DFT results

As measured, MnGeO3 (Pbca) has a volume of 12.07 Å³/atom (diffraction).
Q: What does MS2 give for orthopyroxene-type MnGeO3?
A: The average volume per atom is 12.2 Å3/atom.

In experiments on In2HgTe4 (I-4), the volume is 33.81 Å³/atom (diffraction).
Q: What does PBE+D3 give for defect chalcopyrite In2HgTe4 (I-4, tetragonal)?
A: The average volume per atom is 34.6 Å3/atom.

Task: estimate the r²SCAN0 result for ε-FeSi (P213, cubic).
Answer: average volume per atom 11.5 Å3/atom

As measured, GaTi2 (P63/mmc) has a volume of 16.15 Å³/atom (diffraction).
Task: estimate the vdW-DF2 result for GaTi2 (P63/mmc, hexagonal).
Answer: average volume per atom 17.0 Å3/atom

Task: estimate the PET-OMat (a learned potential that was trained on PBE), at its own relaxed structure and not DFT's result for B2 AlSc.
Answer: average volume per atom 19.3 Å3/atom

In experiments on As2S3 (P21/c), the volume is 23.14 Å³/atom (diffraction).
Task: estimate the revPBE result for orpiment (As2S3) (remark: it relaxed far from the starting structure).
Answer: average volume per atom 41.0 Å3/atom

When MnFe2Si (Fm-3m) is measured, the volume is 10.92 Å³/atom (diffraction).
Q: What does PBE0 give for Heusler MnFe2Si?
A: The average volume per atom is 12.9 Å3/atom.

As measured, Zn (P63/mmc) has a volume of 15.21 Å³/atom (diffraction).
Task: estimate the r²SCAN0 result for hexagonal close-packed Zn.
Answer: average volume per atom 14.8 Å3/atom

In the lab, Co2Ta (Fd-3m) shows a volume of 12.59 Å³/atom (diffraction).
Task: estimate the BEEF-vdW result for C15 Co2Ta (Fd-3m, cubic).
Answer: average volume per atom 12.8 Å3/atom

In experiments on TiOBr (Pmmn), the volume is 18.77 Å³/atom (diffraction).
Task: estimate the BEEF-vdW result for TiOBr (Pmmn, orthorhombic).
Answer: average volume per atom 20.2 Å3/atom

Measurements on ZnTe (F-43m) find a volume of 28.22 Å³/atom (diffraction).
Task: estimate the r²SCAN+rVV10, at 300 K with vibrations result for ZnTe.
Answer: average volume per atom 28.4 Å3/atom

In the lab, In2CdO4 (Fd-3m) shows a volume of 13.75 Å³/atom (diffraction).
Q: What does GGA-PBE give for spinel In2CdO4 (Fd-3m, cubic)?
A: The average volume per atom is 14.4 Å3/atom.

In the lab, PdSe2 (Pbca) shows a volume of 21.20 Å³/atom (diffraction).
Task: estimate the r²SCAN+rVV10 result for orthorhombic PdSe2.
Answer: average volume per atom 21.9 Å3/atom

Experimentally, CdSb (Pbca) has a volume of 28.46 Å³/atom (diffraction).
Q: What does r2SCAN meta-GGA give for CdSb (Pbca, orthorhombic)?
A: The average volume per atom is 29.4 Å3/atom.

In experiments on BiNaCs2Cl6 (Fm-3m), the volume is 31.87 Å³/atom (298 K, diffraction).
Q: What does vdW-DF2 give for elpasolite BiNaCs2Cl6?
A: The average volume per atom is 33.8 Å3/atom.

As measured, La2O3 (Ia-3) has a volume of 18.62 Å³/atom (diffraction).
Q: What does revPBE+D3 give for bixbyite La2O3?
A: The average volume per atom is 18.2 Å3/atom.

Q: What does MS2 give for Ti2InC (P63/mmc)?
A: The average volume per atom is 14.8 Å3/atom.

As measured, Cu2O(SO4) (C2/m) has a volume of 11.94 Å³/atom (diffraction).
Q: What does r²SCAN+U give for Cu2O(SO4) (C2/m)?
A: The average volume per atom is 11.9 Å3/atom.

Measurements on CrC6O6 (Pnma) find a volume of 15.90 Å³/atom (diffraction).
Q: What does optB88-vdW give for CrC6O6 (Pnma, orthorhombic)?
A: The average volume per atom is 14.7 Å3/atom.

When Cr2CdO4 (Fd-3m) is measured, the volume is 11.34 Å³/atom (diffraction).
Task: estimate the rVV10 result for spinel Cr2CdO4 (Fd-3m, cubic).
Answer: average volume per atom 11.8 Å3/atom

In experiments on IrSe2 (Pnma), the volume is 19.35 Å³/atom (diffraction).
Q: What does B3LYP give for IrSe2 (Pnma, orthorhombic)?
A: The average volume per atom is 20.6 Å3/atom.

Measurements on V4Ba2Te3O18 (C2/c) find a volume of 15.09 Å³/atom (293 K, diffraction).
Q: What does GGA-PBEsol give for V4Ba2Te3O18 (C2/c, monoclinic)?
A: The average volume per atom is 14.9 Å3/atom.

In experiments on Co3O4 (Fd-3m), the volume is 9.43 Å³/atom (301 K, diffraction).
Task: estimate the HSE06 hybrid DFT result for Co3O4 (Fd-3m).
Answer: average volume per atom 9.3 Å3/atom

In experiments on PdSc (Pm-3m), the volume is 17.69 Å³/atom (diffraction).
Q: What does HSE06 hybrid DFT give for PdSc (Pm-3m, cubic)?
A: The average volume per atom is 18.0 Å3/atom.

Experimentally, LaRhO3 (Pnma) has a volume of 12.43 Å³/atom (294 K, diffraction).
Q: What does revTPSS give for LaRhO3 (Pnma)?
A: The average volume per atom is 12.5 Å3/atom.

Task: estimate the r2SCAN meta-GGA result for Re4Si7 (Cm, monoclinic).
Answer: average volume per atom 13.7 Å3/atom

Q: What does MS2 give for NaTl-type AlLi?
A: The average volume per atom is 15.7 Å3/atom.

Measurements on Bi2Ge3O9 (P63/m) find a volume of 14.86 Å³/atom (diffraction).
Q: What does optB88-vdW give for Bi2Ge3O9 (P63/m, hexagonal)?
A: The average volume per atom is 15.2 Å3/atom.

When Tl3TaS4 (I-43m) is measured, the volume is 28.20 Å³/atom (diffraction).
Task: estimate the GGA-PBEsol result for Tl3TaS4 (I-43m).
Answer: average volume per atom 27.4 Å3/atom

When BaNaP3O9 (P212121) is measured, the volume is 14.02 Å³/atom (diffraction).
Q: What does optB86b-vdW give for BaNaP3O9 (P212121, orthorhombic)?
A: The average volume per atom is 13.9 Å3/atom.

In the lab, In4Ba5Te4S7 (Imm2) shows a volume of 31.43 Å³/atom (293 K, diffraction).
Q: What does BEEF-vdW give for In4Ba5Te4S7 (Imm2, orthorhombic)?
A: The average volume per atom is 33.4 Å3/atom.

Experiment gives VErO4 (I41/amd) a volume of 13.17 Å³/atom (diffraction).
Q: What does PBEsol, at 300 K with vibrations, on the crystal relaxed again in that give for zircon-type VErO4?
A: The average volume per atom is 12.9 Å3/atom.